hcp Au: calculated and measured properties

Volume
- calculated, LDA: 16.86 Å³/atom
- calculated, HSEsol: 17.02 Å³/atom
- calculated, HSE06: 17.57 Å³/atom
- calculated, RPBE: 18.49 Å³/atom
- calculated, r2SCAN+rVV10: 17.26 Å³/atom
- calculated, r2SCAN: 17.6 Å³/atom
- calculated, PBE: 18.01 Å³/atom
- calculated, PET-OMat-S (machine-learned potential): 17.98 Å³/atom
- calculated, PBE+D3: 17.19 Å³/atom
- calculated, MS2: 16.93 Å³/atom
- calculated, BLYP: 19.57 Å³/atom
- calculated, PBEsol: 17.03 Å³/atom
- calculated, vdW-DF-cx: 17.64 Å³/atom
- calculated, PBE+D4: 17.35 Å³/atom
- lab: 17.77 Å³/atom (diffraction)

Lattice constant a
- calculated, r2SCAN: 2.896 Å
- calculated, PBEsol: 2.86 Å
- calculated, PBE: 2.913 Å
- lab: 2.9 Å (diffraction)

Lattice constant c
- calculated, PBEsol: 4.805 Å
- calculated, PBE: 4.902 Å
- calculated, r2SCAN: 4.847 Å
- lab: 4.88 Å (diffraction)